Ti5Ta [P-62m]
functional: PBEsol+SOC
V/N: 16.9 A^3/atom

MnCoSn [Cmcm]
functional: HSE06
remark: doubtful: it relaxed to a cell whose proportions differ from the given one's by over 8%
magnetic moment per atom: 1.89 μB per atom
lab value: MnCoSn (Ni2In type, P63/mmc): saturation moment per atom = 0.7 μB

NbCoCu4 [F-43m], fixed NbIrCu4 cell
functional: PBEsol
density of states within about 0.2 eV of the Fermi energy: 0.429 states/eV per atom
Hill shear modulus: 67.44 GPa
VRH-averaged elastic modulus E: 178.2 GPa
elastic modulus C11: 278.1 GPa
elastic modulus C12: 110.2 GPa
elastic modulus C44: 58.24 GPa

TmMn2Ge2 [I4/mmm], (110) plane strained biaxially by +1.5%
functional: PBEsol
magnetic moment per atom: 1.09 μB per atom

1T-TaTe2 [P-3m1]
functional: r2SCAN+rVV10
bulk modulus: 34 GPa

BiTaO4 [C2/m]
functional: r2SCAN+D3(BJ)
calculated E_g (direct): 2.111 eV
lab value: BiTaO4 (P-1): band gap = 2.77 eV (powder, UV-visible diffuse reflectance)

Hf2N [I41/amd]
functional: r2SCAN
calculated energy band gap: 0.00 eV

C8H6N2O2S4 [P-1], under 1 GPa
functional: r2SCAN+D3(BJ)
remark: doubtful: the cell isn't fully relaxed
V/N: 11.5 A^3/atom
lab value: C8H6N2O2S4 (P-1) at ambient pressure: volume = 12.81 Å³/atom (298 K, diffraction)

Mg3La3Pt2Zn [P-62m]
functional: PBEsol
V/N: 23.1 A^3/atom

Zr2Ti2Ag [Cmmm]
functional: r2SCAN
density of states within about 0.2 eV of the Fermi energy: 1.077 states/eV per atom
Hill shear modulus: 41.55 GPa
VRH-averaged elastic modulus E: 109.8 GPa
isotropic Poisson ratio (VRH): 0.321
polycrystalline longitudinal sound velocity: 4.905 km/s
isotropic aggregate V_S: 2.519 km/s

TlZnSbBr6 [P312]
functional: LDA
hole conductivity effective mass (directional harmonic mean): 2.686 m₀

InGaAl4Sb4P2 [Cm]
functional: r2SCAN+D3(BJ)
ΔE_f: -0.29 eV atom⁻¹

B11 TiAg [P4/nmm], uniaxial [110] strain of +0.8%
functional: rev-vdW-DF2
density of states within about 0.2 eV of the Fermi energy: 0.520 states/eV per atom

Cs3MnO4 [I-42m]
functional: PBEsol
remark: doubtful: two programs disagree under PBEsol
ΔE_f: -1.71 eV atom⁻¹

CrPt6In [P4/mmm]
functional: MACE-MPA-0 (machine-learned potential)
elastic modulus C44: 85.20 GPa
isotropic Poisson ratio (VRH): 0.347
polycrystalline longitudinal sound velocity: 4.183 km/s
isotropic aggregate V_S: 2.024 km/s
Debye temperature from elastic constants: 269.7 K

RhCo3 [P-6m2], fixed FeCo3 cell
functional: PBEsol+DMFT
maximum long-time d-shell magnetic moment in the paramagnetic phase: 0.655 μB
largest instantaneous d-electron local moment: 1.591 μB
quasiparticle mass enhancement: 1.870

VMoPt14 [Imm2]
functional: PBEsol
ΔE_f: -0.14 eV atom⁻¹

Nb3Ag2 [P63/mmc]
functional: r2SCAN
V/N: 20.4 A^3/atom

Zr2IrCo [R-3m]
functional: MACE-MPA-0 (machine-learned potential)
Hill shear modulus: 39.31 GPa
VRH-averaged elastic modulus E: 109.0 GPa
highest Γ-point phonon frequency of the simulation cell: 193.4 1/cm
isotropic Poisson ratio (VRH): 0.386
polycrystalline longitudinal sound velocity: 4.527 km/s
isotropic aggregate V_S: 1.954 km/s

LaRuMnSi2 [C2]
functional: MACE-MPA-0 (machine-learned potential)
Hill shear modulus: 56.20 GPa
VRH-averaged elastic modulus E: 142.4 GPa
highest Γ-point phonon frequency of the simulation cell: 332.3 1/cm
total-energy difference E − E(ordered I-4m2): 0.530 meV/atom
isotropic Poisson ratio (VRH): 0.267
polycrystalline longitudinal sound velocity: 5.197 km/s

SrSb2O4 [R-3m]
functional: LDA
V/N: 17.4 A^3/atom

In4Ga2Se5S [P3m1], at 2 GPa
functional: HSE06+D3
calculated E_g (direct): 1.279 eV
hole conductivity effective mass (directional harmonic mean): 0.259 m₀

ordered Cs0.5Rb1.5S [P-4m2]
functional: PBEsol
cell length a: 5.497 angstrom
unit-cell parameter c: 7.773 angstrom
density: 3.206 g/cm^3
mean nearest-neighbour distance: 3.356 angstrom

BiSb3S3 [R-3m], (0001) plane strained biaxially by +1%
functional: r2SCAN+D3(BJ)
cell length a: 4.103 angstrom
unit-cell parameter c: 78.04 angstrom
density: 5.872 g/cm^3
mean nearest-neighbour distance: 2.788 angstrom
shortest S nearest-neighbour distance: 2.720 angstrom
maximum first-shell bond length around sulfur: 2.998 angstrom